Computed values

Calculations on Mg15Ti2O14NF4 (Pm) with r2SCAN yield a mean atomic volume of 9.8 Å^3/atom.
Calculations on Mg5SnO4(BO3)2 (P2/m) with r2SCAN yield a net spin moment of 0.00 Bohr magnetons per atom.
With Boltzmann equation in PET-MAD, on a structure that the potential relaxed and DFT didn't, we obtain for tin(IV) oxide (C2/m) (temperature: 300) a ratio of coherences' conductivity κC to total lattice thermal conductivity at 300 K (Boltzmann equation, machine-learned force field) of 1.43 %, a four-phonon scattering rate normalized to the total rate for heat-carrying phonons at 300 K (BTE with MLP force constants) of 4.8 %, a phonon mean-free-path at a normalised accumulated thermal conductivity of 0.5 at 300 K (Peierls–Boltzmann equation, ML interatomic potential) of 70.9 nm, a BTE-calculated a-axis lattice thermal conductivity κL at T = 300 K using a machine learning potential (MLP) of 15.47 W m-1 K-1, a MLIP-based phonon thermal conductivity in the b direction at 300 K from Boltzmann transport theory of 42.95 W m-1 K-1 and a κL,c(300 K) from MLIP + phonon BTE of 17.60 W m-1 K-1. Experiment gives SnO2 (P42/mnm) a thermal conductivity of 98 W/(m K) (along c, 300 K). Experiment gives SnO2 (rutile, P42/mnm) a thermal conductivity of 55 W/(m K) (in the basal plane).
Calculations on LaNb3S6 (P6322) (temperature: 900, bands: hse06, carriers: holes, doping: 19) with phonons at Γ and the response to a field (r²SCAN+rVV10) yield a static dielectric constant εs (AMSET input) of 14.7 and a ħω_po of 22 meV.
Calculations on LiCaPdAgSb2 (R3m) with r²SCAN+rVV10 yield a shear modulus G of 16 GPa and a Young's modulus (Y) of 45 GPa.
With HSE06, we obtain for TiNb3Te3I5 (Cm) a computed energy gap of 1.06 eV.
Calculations on 2H-tungsten(IV) telluride with G0W0 from r²SCAN, with spin-orbit coupling where it matters, averaged at 300 K, over all directions yield an average electron effective mass (G0W0) of 0.48 m_e.
Calculations on the (12-32) surface of Sn3SbTe2 (P-3m1) with r²SCAN+rVV10 yield a work function φ of 4.52 eV.
Calculations on YBi6S4 (R-3m) with r2SCAN yield an E_form of -0.56 eV/atom.
Calculations on K4Na3LiSi8 (P21/c) with r2SCAN yield a shear modulus G of 9 GPa and a Young's modulus (Y) of 23 GPa.
With r²SCAN+U, we obtain for SrSeF (C2/m) a net spin moment of 0.00 Bohr magnetons per atom.
With r2SCAN, we obtain for BeZnSnGeP4 (I-4) (temperature: 300) a lattice thermal conductivity κL in the c direction at 300 K from the phonon BTE with the r2SCAN functional of 28.20 W m-1 K-1 and a lattice thermal conductivity enhancement on isotopic purification at 300 K (r2SCAN) of 9.6 %.
Calculations on tetradymite-type Sb2Te2Se with Boltzmann equation in r²SCAN+rVV10 yield a Wigner coherence term as a fraction of the total lattice thermal conductivity at 300 K (r2SCAN, Boltzmann transport) of 8.47 %, a lattice thermal conductivity anisotropy κ_max/κ_min at 300 K (dispersion-corrected r2SCAN) of 3.7, a κ_lat along the lowest-conductivity axis (T = 300 K, BTE, r²SCAN) of 0.68 W m-1 K-1, a mean relative phonon linewidth at 300 K (dispersion-corrected r2SCAN) of 3.4 % and a lattice thermal conductivity (κxx + κyy + κzz)/3 at 300 K (r2SCAN, BTE) of 1.92 W m-1 K-1.
With HSE06, we obtain for BaSrPbSi3O9 (P-1) a computed energy gap of 5.63 eV.
Calculations on InPa3N6 (Ia-3) with r²SCANh yield an E_form of -1.50 eV/atom.
Calculations on PbLa4Ti4O15 (P-3c1) with r2SCAN yield a high-frequency dielectric constant ε∞ of 5.86, a frequency of the softest optical mode at the Brillouin-zone center of 42 cm^-1, a maximum zone-center phonon frequency with LO-TO splitting of 769 cm^-1 and a mean polar phonon frequency of 89 cm^-1.